DFT results

compound	symmetry	system	functional	result	experiment
elpasolite cesium lithium yttrium chloride	Fm3̄m	-	r2SCAN	density 3.30 g/cm³; energy above competing phases -19 meV/atom; cohesive energy 3.95 eV/atom	density 3.31 g/cm³
C4 Ca1 Na2	P4̄m2	-	r2SCAN	formation energy 0.20 eV/atom	-
BaPbMgF6	I4mm	-	HSE06	net magnetic moment 0.00 μB/atom	-
Ac2 Au2 In1	P4/mbm	-	r2SCAN	theoretical band gap 0.00 eV	-
B2 C1 O6 Sc1	P1̄	-	HSE06	theoretical least direct gap 4.88 eV	-
Cl3 N2 Re1	Cm	-	r2SCAN+rVV10	net magnetic moment 0.00 μB/atom	-
Hf1 Ni1 P1	P6₃/mmc	-	r2SCAN	bulk modulus 196 GPa	-
Cr1 H2 Rb1 S1	Cmcm	-	r2SCAN	theoretical least direct gap 1.51 eV	-
NbBi2	C2/m	-	r2SCAN	volume 25.4 Å³/atom	-
HfZrTi4	P6/mmm	-	r2SCAN	formation energy 0.02 eV/atom	-
Mg1 O2 Tl2	P3̄m1	-	r2SCAN+rVV10	volume 16.5 Å³/atom	-
Bi2 I1 La1 O4	P4/mmm	ISPIN = 1	PBE	volume 20.1 Å³/atom	Bi2 I1 La1 O4 (P4/mmm): volume 19.32 Å³/atom (diffraction)
Ba2 K1 Te3	C2/m	-	r2SCAN+rVV10	formation energy -1.71 eV/atom	-
ScHfFe4	F-43m	-	PBE	volume 14.1 Å³/atom	-
Li3 S4 Ta1	I4̄2m	-	r2SCANh	theoretical least direct gap 3.99 eV; density 3.16 g/cm³	-
MoO2Br2	Cm	-	r2SCAN+rVV10	volume 23.8 Å³/atom	-